- ZrHfO4 (space group P2_1/c), (010) slab, t_film = 9.8 Å: DFT-PBEsol (remark: doubtful: it includes the strain energy of another functional's geometry) surface energy 1.3 J/m²
- PbGe11 (space group P3m1), neutral V_Ge (site 5 of 11), supercell of 48 atoms: DFT-r2SCAN mean outward NN displacement Δr around the defect -0.165 Å, maximum displacement of a host atom from its unrelaxed position 0.412 Å
- PtSnSe4 (space group P-3m1), Cr_Sn, 1-in-4 replacement: DFT-PBE N(E) within ~0.4 eV of E_F 0.217 states/eV per atom, spin polarisation in the vicinity of the Fermi level -8.32 %, total spin moment per cell 2.862 μB, maximum local spin moment 3.200 μB
- zinc blende GaP (space group F-43m): DFT-PBE incompressibility 78 GPa [experiment: bulk modulus 89 GPa (cubic)]
- SnBa2 (space group Pnma), (010) slab, t_film = 5.5 Å: DFT-PBEsol electron affinity (EA) 2.1 eV
- InSb-I, (110) slab, t_film = 7.0 Å: DFT-PBE surface energy 0.4 J/m²
- GaInSSe (space group P-6m2): PBE+D3(BJ) length of lattice vector a 3.809 Å, c lattice constant 16.12 Å
- SnSi5C6 (space group Cm), neutral C vacancy (site 1 of 6), 36-atom cell, from the pure elements: DFT-PBEsol E_form 1.5 eV
- rock salt AlAs, (110) slab, t_film = 13.0 Å: DFT-PBE electron work function 4.7 eV
- α-WP2, (100) slab, t_film = 7.4 Å: DFT-PBE surface energy 1.5 J/m²
- SnGeSi2O8 (space group Pm): DFT-PBEsol hole effective mass (harmonic mean over directions) 1.368 m_0, alloy formation enthalpy from the Pmn21 parent compounds GeSiO4 and SnSiO4 14.87 meV atom⁻¹
- rhombohedral InSe, 2D form, 1L nanosheet: PBE+D3(BJ) cleavage energy E_cl 0.3 J/m²
- SnAg3 (space group Pmmn), (100) slab, t_film = 4.8 Å: DFT-PBEsol N(E) within ~0.2 eV of E_F 0.465 states/eV per atom
- BiSbSeTe2 (space group P2/m): r²SCAN+D3(BJ) length of lattice vector a 7.369 Å, cell parameter along the b axis 4.246 Å, c lattice constant 10.50 Å, density 6.910 g cm⁻³, mean nearest-neighbour distance 3.001 Å, conventional-cell β 103.5 °
- Ga3As2Bi (space group I-4m2), (100) surface, 6.3 Å film: DFT-PBE mean nearest-neighbour distance 2.536 Å, film thickness (nucleus to nucleus) 5.105 Å, shortest interatomic distance 2.474 Å
- Mo2Ti2CN (space group I-4m2), neutral V_Mo, supercell of 30 atoms: DFT-r2SCAN N(E) within ~0.4 eV of E_F 0.602 states/eV per atom
- akimotoite (MgSiO3) (space group R-3): SevenNet-0 (machine-learned potential) cell volume per atom 9 Å^3/atom [experiment: volume 8.75 Å³/atom (diffraction)]
- MnFe2 (space group I4/mmm): DFT-PBEsol (remark: doubtful) length of lattice vector a 2.428 Å, c lattice constant 10.57 Å, density 8.875 g cm⁻³, mean nearest-neighbour distance 2.428 Å, shortest interatomic distance 2.428 Å
- CuCo (space group P4/mmm): RPBE total magnetic moment per atom 0.9 Bohr magnetons per atom
- In3P2As (space group P3m1): r²SCANh calculated max. energy gap near E_F 1.186 eV, calculated energy gap between occupied and unoccupied states 1.186 eV
- Cu3Au-type Ni3Mn, Co_Mn, 1-in-8 replacement: LDA (VWN) (remark: doubtful: the average over energy may be far from the value at the Fermi level itself, and can even change the other way) N(E) within ~0.4 eV of E_F 1.185 states/eV per atom, spin polarisation in the vicinity of the Fermi level -4.87 %
- rutile-type ZnF2, (001) slab, t_film = 7.9 Å: DFT-PBE mean nearest-neighbour distance 1.971 Å, film thickness (nucleus to nucleus) 6.443 Å, shortest interatomic distance 1.895 Å
- InScN2 (space group R-3m), neutral V_N, supercell of 28 atoms: DFT-r2SCAN total spin moment per cell 0.999 μB, maximum local spin moment 0.072 μB
- Pt2SSe2Te (space group Cm): DFT-PBE ΔE_f -0.4 eV/atom
- CaH4CdO4 (space group P2/m): PBE+D3(BJ) (remark: without LO-TO splitting) highest-frequency Γ mode without LO–TO splitting 3709 cm⁻¹
- B2CSe (space group R3m), 2D form, layer count 3: rev-vdW-DF2 (remark: doubtful) calculated direct gap E_g,dir 2.498 eV
- NiCoFe (space group Imm2), (010) slab, t_film = 8.7 Å: MACE-MPA-0 (machine-learned potential) surface energy 2.5 J/m²
- MgGeTi2O6 (space group R3): DFT (LDA) (remark: doubtful: it includes the strain energy of another functional's geometry) ΔE_f -2.9 eV/atom
- Si6GeSn5 (space group P3m1): DFT-PBE length of lattice vector a 4.214 Å, c lattice constant 20.90 Å
- γ-MoC, (11-20) slab, t_film = 4.4 Å: DFT-PBEsol electron work function 4.3 eV [experiment: MoC (phase not stated): work function 3.8 eV]
- Sn2STe (space group Cm), (010) slab, t_film = 6.4 Å: DFT-PBEsol calculated energy gap 0.2 eV
- NbVO5 (space group C2/m): DFT-r2SCAN ΔE_f -2.7 eV/atom